According to PET-OMAD-S (machine-learned potential), W2MoSe9 (Cmmm) has a bulk modulus of 61 GPa. According to Stillinger-Weber (force field), Cd2Hg3S3Se2 (R3m) has a lowest optical phonon at the zone centre (negative if imaginary) of 32.79 cm⁻¹. At the PBEsol level, InGaAlAs3 (Pmm2) (ε_[001] = +0.75%, uniaxial) shows a hole mass (harmonic mean over directions) of 0.088 m_e. At the mBJ level, MnCdTe2 (R3m) (spins ferromagnetic) shows a magnetic moment of 1.25 μB per atom. According to rVV10, BiRu2AsO6 (R3) has a calculated band gap of 0.00 eV. At the PBEsol level, Cd3F2Br2Cl2 (Fmmm) (+2% uniaxial deformation along [010], cell otherwise fixed) (remark: without LO-TO splitting) shows a highest zone-center phonon of 478 cm⁻¹. According to PBE, LaScO3 (P3m1) (lattice fixed to that of LaYO3) has a lowest optical phonon at the zone centre (negative if imaginary) of 111.0 cm⁻¹, a mean electronic relative permittivity of 4.832, a long-wavelength refractive index (mean over directions) of 2.198 and a birefringence (extraordinary less ordinary index) of -0.040. As measured, LaScO3 (Pnma) has a refractive index of 2.11 (film, ellipsometry at 400 nm). At the LDA level, VNb2CN2 (I4mm) shows a magnetic moment of 0.00 μB per atom. At the PBE level, Zn4SSeTe2 (Pm) shows a volume of 25.6 Å³ per atom. According to MACE-MPA-0 (machine-learned potential), La2CrNiO6 (Fm-3m) has a volume of 11.9 Å³ per atom. At the MACE-MPA-0 (machine-learned potential) level, B6P (R-3m) (at 4.5 gigapascals) shows a volume of 8.7 Å³ per atom. According to PET-OMat-S (machine-learned potential), TaMo3N2 (C2/m) has a formation energy of -0.42 eV per atom.